Formula, Space group, System, experiment, Functional, Result
BiSb₃Te₆, "R3m, No. 160", under biaxial strain of +1% in the (0001) plane, -, PBE+D3(BJ), a-axis length 4.344 Å; c-axis length 59.23 Å; ρ 6.896 g/cm^3; nearest-neighbor distance averaged over all atoms 3.058 Å; shortest center-to-vertex distance in the Bi coordination polyhedron 3.068 Å; longest Bi–X distance (X = first-shell neighbor) 3.238 Å
LiNiIrO₄, "P1, No. 1", -, -, PBE+U, a-axis length 5.934 Å; b-axis lattice constant 6.005 Å; c-axis length 8.581 Å
Na3AgO, Pm-3m, -, -, DFT (PBEsol), a-axis length 4.603 Å; ρ 3.283 g/cm^3; nearest-neighbor distance averaged over all atoms 2.492 Å; shortest center-to-vertex distance in the O coordination polyhedron 2.301 Å; longest O–X distance (X = first-shell neighbor) 2.301 Å
FeMnCdPb, "P4mm, No. 99", under 4.5 GPa pressure, -, DFT (PBEsol), a-axis length 3.346 Å; c-axis length 5.912 Å; ρ 10.80 g/cm^3; nearest-neighbor distance averaged over all atoms 2.769 Å; shortest center-to-vertex distance in the Pb coordination polyhedron 2.782 Å; longest Pb–X distance (X = first-shell neighbor) 3.346 Å
Ag₆SbAsO₈, "P23, No. 195", -, -, r2SCAN meta-GGA, a-axis length 6.212 Å; ρ 6.731 g/cm^3; nearest-neighbor distance averaged over all atoms 2.009 Å
Fe₉PtPd₂, "P4/mmm, No. 123", under biaxial strain of +1% in the (001) plane, -, DFT (PBEsol), a-axis length 3.721 Å; c-axis length 10.86 Å; ρ 10.06 g/cm^3; nearest-neighbor distance averaged over all atoms 2.591 Å; shortest center-to-vertex distance in the Fe coordination polyhedron 2.588 Å; longest Fe–X distance (X = first-shell neighbor) 2.631 Å
WSTe, R3m, +0.5% biaxial strain in the (0001) plane, -, PBE+D3(BJ), a-axis length 3.343 Å; c-axis length 19.26 Å; ρ 9.181 g/cm^3; nearest-neighbor distance averaged over all atoms 2.526 Å; shortest center-to-vertex distance in the S coordination polyhedron 2.430 Å; longest S–X distance (X = first-shell neighbor) 2.430 Å
WMoS4, P-6m2, -, -, PBE+D3(BJ), a-axis length 3.152 Å; c-axis length 12.12 Å; ρ 6.500 g/cm^3; nearest-neighbor distance averaged over all atoms 2.404 Å; shortest center-to-vertex distance in the W coordination polyhedron 2.407 Å; longest W–X distance (X = first-shell neighbor) 2.407 Å
rhombohedral Sb₂Te₃, "R3̄m, No. 166", -, "a = 4.26, c = 30.5 Å (Bi2Te3 type), density = 6.44 g/cm³ (298 K)", r²SCAN+D3(BJ), a-axis length 4.282 Å; c-axis length 30.86 Å; ρ 6.365 g/cm^3; nearest-neighbor distance averaged over all atoms 3.032 Å
CsNa2FeO3, Pmmn, -, -, PBE+U, a-axis length 6.248 Å; b-axis lattice constant 6.576 Å; c-axis length 6.278 Å
Be₈FeSi₄, "C2/m, No. 12", -, -, DFT (PBE), a-axis length 8.984 Å; b-axis lattice constant 7.824 Å; c-axis length 4.284 Å; β (conventional cell) 118.1 deg
graphite (C), "P6₃/mmc, No. 194", -, "a = 2.46, c = 6.69 Å (graphite, 293 K), density = 2.25 g/cm³ (hexagonal (graphite))", rev-vdW-DF2, a-axis length 2.465 Å; c-axis length 6.574 Å; ρ 2.306 g/cm^3; nearest-neighbor distance averaged over all atoms 1.423 Å; minimum C–neighbor distance d_min 1.423 Å
GdPt₃Si, "P4/nmm, No. 129", -, -, PBE+U, a-axis length 4.010 Å; c-axis length 11.74 Å
K₂HgNiF₆, "Fm3̄m, No. 225", -, -, PBE+U, a-axis length 8.648 Å
Mo3O, P-31c, at 1.5 GPa, -, DFT (PBEsol), a-axis length 4.968 Å; c-axis length 9.739 Å; ρ 9.695 g/cm^3; nearest-neighbor distance averaged over all atoms 2.151 Å; shortest center-to-vertex distance in the O coordination polyhedron 2.146 Å; longest O–X distance (X = first-shell neighbor) 2.187 Å
Mn₂FeCo₃Ni₆, "Pmm2, No. 25", -, -, DFT (PBE), a-axis length 3.547 Å; b-axis lattice constant 3.549 Å; c-axis length 10.71 Å; ρ 8.559 g/cm^3; nearest-neighbor distance averaged over all atoms 2.500 Å; shortest center-to-vertex distance in the Mn coordination polyhedron 2.491 Å
Al8Te4Se3S, P3m1, -2.4% biaxial strain in the (0001) plane, -, r²SCAN+D3(BJ), a-axis length 3.797 Å; c-axis length 34.02 Å; ρ 3.892 g/cm^3; nearest-neighbor distance averaged over all atoms 2.509 Å; shortest center-to-vertex distance in the Te coordination polyhedron 2.599 Å; longest Te–X distance (X = first-shell neighbor) 2.600 Å
InBNSb, "R3m, No. 160", -1.5% [112̄0] uniaxial strain, -, DFT (PBEsol), a-axis length 3.617 Å; c-axis length 18.13 Å; ρ 6.403 g/cm^3; nearest-neighbor distance averaged over all atoms 1.880 Å; shortest center-to-vertex distance in the N coordination polyhedron 1.515 Å; longest N–X distance (X = first-shell neighbor) 1.515 Å
CoCuTe3, C2/m, -1% biaxial strain in the (001) plane, -, rev-vdW-DF2, a-axis length 6.641 Å; b-axis lattice constant 3.839 Å; c-axis length 17.28 Å; ρ 7.683 g/cm^3; nearest-neighbor distance averaged over all atoms 2.571 Å; shortest center-to-vertex distance in the Co coordination polyhedron 2.337 Å
Ga₄Sb₃As, "Cm, No. 8", under biaxial strain of +1% in the (001) plane, -, DFT (PBE), a-axis length 16.16 Å; b-axis lattice constant 4.352 Å; c-axis length 7.423 Å; ρ 5.190 g/cm^3; nearest-neighbor distance averaged over all atoms 2.606 Å; shortest center-to-vertex distance in the Sb coordination polyhedron 2.643 Å
NaLiY₂S₄, "Cm, No. 8", -, -, r2SCAN meta-GGA, a-axis length 12.98 Å; b-axis lattice constant 3.946 Å; c-axis length 6.807 Å; ρ 3.258 g/cm^3; nearest-neighbor distance averaged over all atoms 2.678 Å; β (conventional cell) 100.9 deg
MoP, "P6̄m2, No. 187", -0.8% [0001] uniaxial strain, "unstrained MoP (WC type, hexagonal, P-6m2): a = 3.23, c = 3.207 Å; unstrained MoP (hexagonal, P-6m2): density = 7.34 g/cm³ (298 K)", DFT-LDA, a-axis length 3.207 Å; c-axis length 3.136 Å; ρ 7.549 g/cm^3; nearest-neighbor distance averaged over all atoms 2.426 Å; shortest center-to-vertex distance in the P coordination polyhedron 2.426 Å; longest P–X distance (X = first-shell neighbor) 2.426 Å
ε-Au₃In, -, -, "a = 4.746, b = 5.864, c = 5.168 Å (X-ray diffraction, on the paper's own axes)", r2SCAN meta-GGA, a-axis length 4.731 Å; b-axis lattice constant 6.030 Å; c-axis length 5.174 Å; ρ 15.88 g/cm^3; nearest-neighbor distance averaged over all atoms 2.917 Å
In₄Te₂SeS, "P3m1, No. 156", -0.5% [112̄0] uniaxial strain, -, PBE+D3(BJ), a-axis length 4.144 Å; c-axis length 16.75 Å; ρ 5.522 g/cm^3; nearest-neighbor distance averaged over all atoms 2.713 Å; shortest center-to-vertex distance in the Te coordination polyhedron 2.808 Å; longest Te–X distance (X = first-shell neighbor) 2.812 Å
spinel Ni₃S₄, -, -1.5% [111] uniaxial strain, "unstrained Ni3S4 (Fd-3m): a = 9.48 Å, density = 4.7 g/cm³", r2SCAN meta-GGA, a-axis length 9.375 Å; ρ 4.907 g/cm^3; nearest-neighbor distance averaged over all atoms 2.192 Å; shortest center-to-vertex distance in the S coordination polyhedron 2.153 Å; longest S–X distance (X = first-shell neighbor) 2.273 Å; average strain perpendicular to the loading direction 0.475 %
Li₃Mn₃O₄F₄, "C2/m, No. 12", -, -, PBE+U, a-axis length 10.54 Å; b-axis lattice constant 5.797 Å; c-axis length 6.045 Å; β (conventional cell) 123.3 deg
HfOS, "P2₁3, No. 198", -, "a = 5.682 Å (single crystal, X-ray diffraction)", DFT (PBE), a-axis length 5.714 Å; ρ 8.066 g/cm^3; nearest-neighbor distance averaged over all atoms 2.252 Å
sinoite (Si₂N₂O), -, -, "a = 8.871, b = 5.491, c = 4.85 Å (diffraction, on the paper's own axes), density = 2.81 g/cm³ (orthorhombic, theoretical density)", DFT (PBEsol), a-axis length 8.931 Å; b-axis lattice constant 5.521 Å; c-axis length 4.868 Å; ρ 2.773 g/cm^3; nearest-neighbor distance averaged over all atoms 1.671 Å; shortest center-to-vertex distance in the N coordination polyhedron 1.727 Å
Sc₃In₂N₅, "I4/mmm, No. 139", under biaxial strain of -2% in the (001) plane, -, DFT (PBEsol), a-axis length 3.149 Å; c-axis length 23.15 Å; ρ 6.286 g/cm^3; nearest-neighbor distance averaged over all atoms 2.221 Å; shortest center-to-vertex distance in the Sc coordination polyhedron 2.209 Å; longest Sc–X distance (X = first-shell neighbor) 2.332 Å
LaYAl₂O₆, "R32, No. 155", under biaxial strain of +1.2% in the (0001) plane, -, DFT (PBE), a-axis length 5.427 Å; c-axis length 12.93 Å; ρ 5.707 g/cm^3; nearest-neighbor distance averaged over all atoms 2.017 Å; shortest center-to-vertex distance in the Y coordination polyhedron 2.305 Å; longest Y–X distance (X = first-shell neighbor) 2.305 Å
MgGeN2, R-3m, +1.6% uniaxial strain along [0001], "unstrained MgGeN2 (Pna21): density = 4.41 g/cm³ (X-ray density, X-ray powder diffraction)", DFT (PBE), a-axis length 2.988 Å; c-axis length 15.27 Å; ρ 5.270 g/cm^3; nearest-neighbor distance averaged over all atoms 2.105 Å; shortest center-to-vertex distance in the N coordination polyhedron 2.064 Å; longest N–X distance (X = first-shell neighbor) 2.230 Å
IrAg₂CuAl₂, "P4̄m2, No. 115", -, -, DFT (PBEsol), a-axis length 4.387 Å; c-axis length 5.451 Å; ρ 8.317 g/cm^3; nearest-neighbor distance averaged over all atoms 2.487 Å; shortest center-to-vertex distance in the Ag coordination polyhedron 2.478 Å; longest Ag–X distance (X = first-shell neighbor) 2.761 Å